DFT (r2SCAN) predicts that antifluorite potassium monoxide (111) has a surface energy γ of 0.24 J m⁻².

DFT (r2SCAN) predicts that HfSnO4 in P2/c, no. 13 has a V/N of 12.1 Å^3/atom.

TASK predicts that 1T-zirconium(IV) selenide has a calculated band gap of 1.07 eV. In experiments on it, the band gap is 1.12 eV (single crystal, optical absorption).

r²SCAN+U gives MgNiMn3O8 in R-3m, no. 166 a V/N of 10.8 Å^3/atom.

DFT (r2SCAN) gives Ra10(PO4)6S in P-3 a calculated band gap of 3.16 eV.

DFT (r2SCAN) predicts that fcc metallic rhodium has an enthalpy of formation of 0.00 eV/atom.

Boltzmann equation in r²SCAN predicts that Cu2BeSiTe4 in I-42m has a ratio of coherence conductivity κc to total lattice thermal conductivity κL at 300 K (BTE with the r2SCAN functional) of 0.63 %, a ratio of maximum to minimum directional lattice thermal conductivity at 300 K from the Boltzmann transport equation with the r2SCAN functional of 1.29, a lattice thermal conductivity along the least conductive direction at 300 K (BTE, r2SCAN) of 11.19 W/m-K, a mean relative spectral width of the phonon modes at 300 K from Boltzmann transport theory at the r²SCAN level of 0.90 % and an orientationally averaged κ_lat at 300 K from r2SCAN of 13.3 W/m-K.

r²SCAN+rVV10 predicts that DyNbO4 in I41/a has an enthalpy of formation of -3.54 eV/atom.

DD-r²SCANH with spin-orbit coupling gives ZnGaPS in R3m, no. 160 a calculated band gap of 3.01 eV.

r²SCAN, harmonic gives La5Se4I in R-3m a highest lattice vibrational frequency from the r2SCAN meta-GGA of 185 cm-1, a minimum r2SCAN phonon frequency at cell-doubling zone-boundary points (negative if imaginary) of 23 cm-1 and a r2SCAN upper-to-lower edge frequency ratio of the lowest phonon band gap (1 if no gap) of 1.247.

DFT (r2SCAN) gives Hf5Sn2 in Cmcm, no. 63 a ⟨ε2^inter⟩ (λ = 800–2500 nm) of 32.8, a ⟨σ_abs⟩/V over the 700–1350 nm band for a small sphere in H₂O of 5.6 μm² per μm³ and a ⟨σ_abs⟩/V over the 400–700 nm band for a small sphere in H₂O of 15.8 μm² per μm³.

DFT (r2SCAN) predicts that Co21Ge2B6 in Fm-3m, no. 225 has a calculated density of 8.59 g/cm3, an E_compound − E_competing phases of 27 meV atom⁻¹, an atomization energy per atom of 5.08 eV/atom and a density of states at the Fermi level of 0.78 per eV per atom.

DFT (r2SCAN) gives La2Sn2O7 in P21/c (gap: HSE06, wavelength: 589, thickness: 500) a calculated EP at the smallest direct gap of 0.00 eV.

HSE06+D3 predicts that AgCuMgSiTe4 in I-4, no. 82 has a net magnetization of 0.00 Bohr magnetons per atom.

DFT (r2SCAN) predicts that BaSi7P10 in P1 has a net magnetization of 0.00 Bohr magnetons per atom.

r²SCAN+rVV10 gives zinc diazide in C2, no. 5 a calculated density of 2.62 g/cm3, an E_compound − E_competing phases of 405 meV atom⁻¹ and an atomization energy per atom of 4.00 eV/atom.

r²SCAN with the gap of HSE06, with independent particles predicts that BaHfN2 in P4/nmm has a film extinction coefficient at 193 nm of 1.42 and a 193 nm refractive index (RI) of the film of 2.45.

DFT (r2SCAN) gives C14 WBe2 in P63/mmc, no. 194 a calculated density of 10.75 g/cm3, an E_compound − E_competing phases of -97 meV atom⁻¹, an atomization energy per atom of 5.51 eV/atom and a density of states at the Fermi level of 0.31 per eV per atom. As measured, WBe2 (P63/mmc) has a density of 10.744 g/cm³ (X-ray density).

DFT (r2SCAN) gives Ti3AlC in Pm-3m a calculated density of 4.19 g/cm3, an E_compound − E_competing phases of -10 meV atom⁻¹, an atomization energy per atom of 5.71 eV/atom and a density of states at the Fermi level of 0.53 per eV per atom.

Boltzmann equation in the hybrid HSE06 gives Pm2Se3 in Pnma a κC/(κP + κC) at 300 K (phonon BTE, HSE06) of 9.38 %, a highest-to-lowest directional ratio of lattice thermal conductivity κl at 300 K obtained by solving the BTE with HSE06 of 1.61, a smallest eigenvalue of the HSE06 κl tensor at 300 K of 1.78 W/m-K, a HSE06-BTE average phonon linewidth normalized by frequency at 300 K of 1.29 % and an orientationally averaged κph at T = 300 K from the BTE with HSE06 force constants of 2.15 W/m-K.

DFT (r2SCAN) predicts that Ti3VMo in R3m, no. 160 has a compression modulus of 130 GPa.

DFT (r2SCAN) gives ThNiSi2 in Cmcm, no. 63 a calculated density of 8.32 g/cm3, an E_compound − E_competing phases of -45 meV atom⁻¹, an atomization energy per atom of 5.83 eV/atom and a density of states at the Fermi level of 0.38 per eV per atom.

DFT (r2SCAN) predicts that the (321) surface of Co5Si2B in I4/mcm has an electron work function of 4.73 eV.

an optimally tuned hybrid (PBE-based, with a spin-orbit correction) gives Ga2Al4O9 in C2/m, no. 12 a calculated energy difference ΔEg between the smallest direct and fundamental band gaps using the optimally tuned (OT) hybrid of 0.09 eV.